Computed values

crystal	space group	system	expt.	theory	remark	result
HfWO4	Cmmm	(100) surface, 13.5 Å film	-	DFT (LDA)	-	density of states N(E) averaged over approximately EF ± 0.2 eV 0.370 states/eV per atom
HfTi2N3(10-10)	P-3m1	film 7.9 angstroms in thickness	-	DFT (LDA)	doubtful: the average over energy may be far from the value at the Fermi level itself, and can even change the other way	density of states N(E) averaged over approximately EF ± 0.2 eV 0.510 states/eV per atom
NaCrN2	I-42d	Na_Cr^{0}, 32-atom supercell	-	DFT-PBE	doubtful	spin polarization ratio near the Fermi energy 11.15 %; total magnetization of the cell 1.238 μB
SbAlSe3	P3m1	-	-	PBE+D3(BJ)	-	GH 15.47 GPa; modulus of elasticity (Hill average) 40.34 GPa; elastic modulus C11 75.67 GPa; elastic modulus C12 27.74 GPa
ordered CuGa0.5Al0.5O2	C2/m	Vac_Al^{0}, biaxially strained by +2.4% in the (10-10) plane, cell of 32 atoms	undoped CuGa0.5Al0.5O2 (alloy, R-3m): band gap = 2.84 eV (optical absorption)	r2SCAN0	-	computed largest eigenvalue gap in the neighborhood of the Fermi level 0.899 eV; computed gap between the highest occupied and lowest unoccupied levels 0.000 eV; total magnetization of the cell 3 μB; max. atomic spin moment ms 0.344 μB
NbN	I41md	-	NbN (Fm-3m): band gap = 0 eV (a metal, no gap)	hybrid DFT (HSE06)	-	computed band gap 0.92 eV
BiCuSeO(100)	P4/nmm	film 9.7 angstroms in thickness	-	DFT-PBEsol	-	E_vac − EF 4.25 eV
SrIrO3	Cmcm	Vac_O^{0} (4-fold site), 30-atom supercell	-	DFT-PBE	-	greatest distance moved by any host atom 0.057 Å
N-phase NaNbO3	-	-	NaNbO3 (perovskite, Pbcm): band gap = 3.3 eV	mBJ	-	computed largest eigenvalue gap in the neighborhood of the Fermi level 3.487 eV; computed gap between the highest occupied and lowest unoccupied levels 3.487 eV
Si2N2O	Cmc21	(110) surface, 4.7 Å film	-	DFT-PBEsol	-	computed band gap 3.39 eV
ordered Sn0.5Ge0.5S0.5Se0.5	P21/m	two-dimensional (2D) nanosheet, 2L	-	rev-vdW-DF2	-	CBM depth below vacuum 4.02 eV
rhombohedral Al4C3	-	-	band gap = 2.3 eV (single crystal, optical absorption)	hybrid DFT (HSE06)	-	computed band gap 2.19 eV